Simulation summary

compound, space group, case, functional, remark, volume [Å³/atom], experiment
ScLiSe2, P-3m1, -, DFT-HSE06, -, 20.5, -
Ti2VC3, Immm, -, HISS, -, 9.4, -
CsCl-type MnPd, -, -, DFT (LDA), not the ground state, 13.9, volume = 15.63 Å³/atom (diffraction)
Zn6Te5Se, Cm, -, DFT-HSE06, -, 28.0, -
Na2TlNbO4, I-42m, -3% (001) biaxial strain, AM05, -, 17.4, -
Sc2PBi, P63/mmc, under an applied pressure of 2 GPa, DFT (LDA), -, 20.6, -
Ru2AuAl3, P4/mmm, -, PET-OMat-S (machine-learned potential), -, 14.4, -
LaAu5, F-43m, -, DFT (LDA), -, 19.2, -
ZrSn2S2Se4, C2/m, at 1 GPa, rev-vdW-DF2, -, 24.8, -
Pt3CuAl2, P3m1, -, DFT-PBEsol, -, 14.5, -
Fe2Pt, Cmmm, -, MACE-MPA-0 (machine-learned potential), -, 13.4, -
CdSn2Se3, P-3m1, -, SCAN+rVV10, -, 25.6, -